CuHgTeBr [Pmma, orthorhombic] was studied in HSE06+D3, where its computed band gap equals 1.97 eV.
Rb2HgZn2GeTe6 [C2/c, monoclinic] was studied in r2SCAN+rVV10, where its computed band gap equals 0.52 eV.
BaPrCuS3 [Cmcm, orthorhombic] was studied in hybrid DFT (HSE06) (remark: 4f levels left out), where its computed band gap equals 2.04 eV. In the lab, BaPrCuS3 (Pnma) shows a band gap of 2.1 eV (powder).
Cs3BiSe3 [P213] was studied in r2SCAN+rVV10, where its computed band gap equals 2.32 eV.
In2Ga3O6N [Imm2, orthorhombic] was studied in hybrid DFT (HSE06), where its computed band gap equals 2.50 eV.
Within r2SCANh, CsRb2Hf3Ge3TaO16 [Cmc2_1, orthorhombic] is found to have a computed band gap of 5.35 eV.
CsKPdC2 [C2/m, monoclinic] was studied in hybrid DFT (HSE06), where its computed band gap equals 2.40 eV.
La3Au3As4 [I-43d] was studied in hybrid DFT (HSE06), where its computed band gap equals 1.16 eV.
brannerite-type magnesium metavanadate was studied in DD-r2SCANH, where its computed band gap equals 4.83 eV.
fluoborite (Mg3(BO3)F3) was studied in hybrid DFT (HSE06), where its computed band gap equals 7.65 eV.
Within HSEsol, BaYTa2N5 [P4/mmm, tetragonal] is found to have a computed band gap of 0.00 eV.
La4Si2O7S3 [I41/amd] was studied in an optimally tuned hybrid with spin-orbit coupling, where its computed band gap equals 4.51 eV.
Within hybrid DFT (HSE06), Sr2RhVO6 [I4/m, tetragonal] is found to have a computed band gap of 1.67 eV.
Hf7TiO16 [P1, triclinic] was studied in hybrid DFT (HSE06), where its computed band gap equals 4.90 eV.
Within hybrid DFT (HSE06), PbGa4Ge3Sb4O24 [Pmm2] is found to have a computed band gap of 2.78 eV.
Within hybrid DFT (HSE06), WMoTe2S2 [Pmc2_1, orthorhombic] is found to have a computed band gap of 0.99 eV.
Within hybrid DFT (HSE06), ErBiO4 [P2/c, monoclinic] (remark: 4f levels left out) is found to have a computed band gap of 2.12 eV.
AlVO4 [Cmcm] was studied in hybrid DFT (HSE06), where its computed band gap equals 4.75 eV.
MgHfSe2 [P63/mmc] was studied in hybrid DFT (HSE06), where its computed band gap equals 0.64 eV.
lead zirconate titanate 50/50 (Pb2ZrTiO6) [P4mm, tetragonal] was studied in hybrid DFT (HSE06), where its computed band gap equals 3.46 eV.
Within hybrid DFT (HSE06), Cs2La2(SeO3)(TeO3)I4 [Pm] is found to have a computed band gap of 4.32 eV.
Na2TiSe3 [C2/m, monoclinic] was studied in hybrid DFT (HSE06), where its computed band gap equals 1.54 eV.
Li2MgAlBTe5 [C222_1, orthorhombic] was studied in B3LYP, where its computed band gap equals 3.24 eV.
Within HSE06+D3, WMo3S8 [Pmmn] is found to have a computed band gap of 1.24 eV.